crystal & symmetry & case & functional & computed Eg [eV] & expt. \\
\hline
BeS (beryllium sulphide) & P4/nmm & fixed BeSe cell & PBEsol+D3 & 3.32 & unstrained BeS (F-43m): band gap 5.5 eV \\
GaSb (gallium antimonide) & - & - & LAK & 0.64 & band gap 0.73 eV (zinc blende, 300 K, direct) \\
Au (gold) & - & +3% strain along the [001] axis, no transverse cell relaxation & HISS & 0.00 & unstrained Au (Fm-3m): band gap 0 eV (a metal, no gap) \\
Cu₄Zr₂Se₃S₃ & Cm & - & HISS & 1.77 & - \\
Pd2ZnAl & P4/mmm & - & DFT (r2SCAN) & 0.00 & - \\
Cu2GaBTe4 & I-4 & +1% uniaxial strain along [100] & B3PW91 & 1.95 & - \\
BaSr3AsSe2I & Pm & - & hybrid DFT (HSE06) & 1.19 & - \\
KAg2SbCl6 & R-3 & - & DFT-PBEsol & 2.91 & - \\
Mg2Al2S2Se3 & P-3m1 & - & r2SCAN+D3(BJ) & 2.06 & - \\
HfSnPtSe₆ & R3 & at 4.5 GPa & r2SCAN+D3(BJ) & 0.41 & - \\
Ba₂SnPbO₆ & C2/m & +2% strain along the [100] axis, no transverse cell relaxation & hybrid DFT (HSE06) & 1.21 & - \\
ordered PbS₀.₅Te₀.₅ & R3̄m & - & hybrid DFT (HSE06) & 0.87 & - \\